Formula & Symmetry & System & Theory & Remark & Result & experiment \\
\hline
NaAcPH & P4/nmm & - & HSE & - & theoretical min. direct gap 1.750 eV & - \\
intermetallic HfPb$_2$ & Cmcm & - & HSEsol+SOC & - & DOS within ~0.2 eV of E$_F$ 0.284 states/eV per atom & - \\
Sr2GeSe4 & Ama2 & -1.5% biaxial strain in the (001) plane & GGA-PBEsol & - & ε(0) 12.2 & - \\
ordered Hf$_{0.5}$Ti$_{0.5}$Se$_{1.25}$S$_{0.75}$ & P1 & - & r2SCAN+rVV10 & doubtful: the gap is so narrow that the bands may be inverted & electron effective mass 0.62 m_e & - \\
GaAsS4 & I-4 & at 1.5 GPa & AM05 & - & theoretical band gap 1.54 eV & - \\
hexagonal Mn3Ge & P63/mmc & -2.25% uniaxial strain along [0001], other dimensions held & BLYP & - & net magnetization 1.47 μ_B/atom & unstrained Mn3Ge (D0_22, I4/mmm): saturation moment per atom 0.23 μB (298 K, composition Mn3.4Ge) \\
Ba3Sr3S2Se4 & C2 & - & LAK & - & theoretical band gap 2.65 eV & - \\
calcium aluminum nitride Ca$_3$AlN & Pm-3m & on the lattice of Ca3GaN & LDA & - & theoretical band gap 0.00 eV & - \\
Ruddlesden-Popper Ba$_2$SnO$_4$ & - & -1.6% biaxial strain in the (001) plane & TM & - & total energy per atom referenced to zero strain 6.218 meV per atom; mean in-plane stress σ$_∥$ (positive = tensile) -3.556 GPa & - \\
Ti3WPt2 & P4/mmm & - & TM & - & DOS within ~0.2 eV of E$_F$ 0.904 states/eV per atom & - \\
LaZr2Ni & P4/mmm & - & GGA-PBEsol & - & cell volume per atom 21.0 Å³ per atom & - \\
Ta2VCN2 & Ama2 & - & GGA-PBEsol & - & electron-phonon resistivity at 300 K 29.3 μΩ·cm & - \\
PbGe$_3$C$_2$ & P3m1 & at 5 GPa & WC & - & cell volume per atom 16.9 Å³ per atom & - \\
ScCo2Sn & Fm-3m & at 15 GPa & HSE & - & net magnetization 0.52 μ_B/atom & ScCo2Sn (Fm-3m) at ambient pressure: saturation moment per atom 0.255 μB (at 4.2 or 5 K) \\
zinc sulfide ZnS & P3m1 & -1.5% biaxial strain in the (10-10) plane, other dimensions held & r²SCAN & - & total energy per atom referenced to zero strain 5.220 meV per atom; mean in-plane stress σ$_∥$ (positive = tensile) -2.938 GPa & - \\
intermetallic NbCo$_5$ & P-62m & - & GGA-PBEsol & - & DOS within ~0.2 eV of E$_F$ 1.060 states/eV per atom; spin polarisation of the electronic states near the Fermi level -28.14 %; shear modulus (VRH average) 105.2 GPa; Hill-averaged Young's modulus 275.8 GPa; elastic modulus C$_{11}$ 370.6 GPa; elastic modulus C$_{12}$ 194.8 GPa & - \\
ordered AlTe$_{0.75}$Se$_{0.25}$At & P1 & - & LDA & - & cell volume per atom 34.8 Å³ per atom & - \\
In$_2$Al$_5$P$_3$As$_4$ & R3m & - & LC-ωPBE & - & cell volume per atom 22.5 Å³ per atom & - \\
iridium telluride Ir$_3$Te$_8$ & R-3 & - & LDA & - & theoretical band gap 0.00 eV & - \\
cesium magnesium arsenide CsMgAs & P4/nmm & - & GGA-PBEsol & - & incompressibility 22 GPa & - \\
BaPt3Ni2 & P6/mmm & - & HSE & - & theoretical band gap 0.00 eV & - \\
vanadium phosphide VP$_4$ & C2/m & - & vdW-DF3-opt1 & - & DOS within ~0.2 eV of E$_F$ 0.370 states/eV per atom & - \\
hcp Ru & P63/mmc & - & AM05 & - & cell volume per atom 13.1 Å³ per atom & volume 13.57 Å³/atom (diffraction) \\
Rb$_2$TeO$_4$ & I4/mmm & - & mBEEF & - & electron effective mass 0.73 m_e & - \\